Simulation summary

trigonal SrRu<sub>2</sub>O<sub>6</sub> (P-31m), Os<sub>Ru</sub>, 1 out of 6; r²SCAN; lattice constant a 5.228 Å; lattice constant c 5.245 Å; mean distance from the doped site to its 6 nearest neighbours 1.936 Å; change in volume per atom 1.371 %
VPd3 (Pm-3m); PBEsol; lattice constant a 3.838 Å
orthorhombic SbSeI (Pnma); r2SCAN+D3(BJ); lattice constant a 8.836 Å; lattice constant b 4.139 Å; lattice constant c 10.53 Å [lab value: a = 8.708, b = 4.131, c = 10.422 Å (on the paper's own axes)]
tetragonal BaTiO<sub>3</sub>, Y<sub>Ba</sub>, 1 out of 8; r²SCAN; lattice constant a 3.978 Å; lattice constant c 4.014 Å; mean distance from the doped site to its 12 nearest neighbours 2.771 Å; change in volume per atom -2.127 %
hexagonal Yb<sub>7</sub>Au<sub>3</sub> (P6<sub>3</sub>mc); r²SCAN; lattice constant a 10.13 Å; lattice constant c 6.390 Å [lab value: a = 10.372, c = 6.514 Å (diffraction)]
monoclinic Sn<sub>4</sub>S<sub>3</sub>Se<sub>4</sub>Te (Pm); r2SCAN+D3(BJ); lattice constant a 6.561 Å; lattice constant b 3.804 Å; lattice constant c 12.55 Å
thortveitite-type Sc<sub>2</sub>Ge<sub>2</sub>O<sub>7</sub>; r²SCAN; lattice constant a 6.567 Å; lattice constant b 8.701 Å; lattice constant c 4.921 Å; β of the conventional cell 102.7 °
Pd4Al (P213), Ni substituting for Pd (site 1 of 2), 6.25% Ni; r²SCAN; lattice constant a 6.612 Å; mean distance from the doped site to its 12 nearest neighbours 2.626 Å; change in volume per atom -1.689 %